Calculated properties

compound  space group  case  lab value  functional  remark  result
Ga₈Se₅TeS₂  -  atomically thin sheet  -  PBEsol  doubtful  electron affinity χ 3.75 eV
TiGeSi  Fdd2, No. 43  (100) surface, 4.9-Å-thick slab  -  PBEsol  -  work function Φ 4.76 eV
FeCo  -  (110)-oriented film, thickness of about 8 Å, with substitution of the outermost Co by Ni  -  PBE  -  net magnetic moment μ 2.04 μB/atom
HfMoC  P3m1, No. 156  neutral Mo vacancy, cell size N_atoms = 27  -  PBE  -  electronic density of states near the Fermi level (within about 0.4 eV) 0.600 states/eV per atom
BaSrAl₈  C2/m, No. 12  substitutional In on the Al site (site 3 of 3), 1 out of 24  -  PBE  -  cell parameter a 6.381 angstrom; cell parameter along the b axis 11.40 angstrom; cell length c 6.402 angstrom; average of the 5 shortest interatomic distances from the doping site 2.815 angstrom; per-atom volume change ΔV/V_0 1.315 %
MgO  Fm-3m, No. 225  (110) surface, 7.5-Å-thick slab  bulk MgO (Fm-3m): band gap = 7.8 eV (direct)  r2SCAN+D4  -  computed VBM–CBM gap 2.54 eV
NiAs-type RhBi  -  (10-10) surface, 10.9-Å-thick slab  -  SevenNet-l3i5 (machine-learned potential)  -  surface energy per unit area 0.70 J m⁻²
Bi₂S₃  C2/m, No. 12  -  Bi2S3 (Pnma): Young's modulus = 41.5 GPa  PBE+D3(BJ)  -  G_VRH 23.74 GPa; Hill-averaged Young's modulus 58.69 GPa